Simulation summary

Q: What does DFT-LDA give for MgBe2As2 in P-3m1?
A: The cell volume per atom is 15.3 Å³/atom.

Task: estimate the DFT-LDA result for Sr2InTaO6 in Fm-3m.
Answer: cell volume per atom 13.3 Å³/atom
Measurements on it find a volume of 13.84 Å³/atom (diffraction).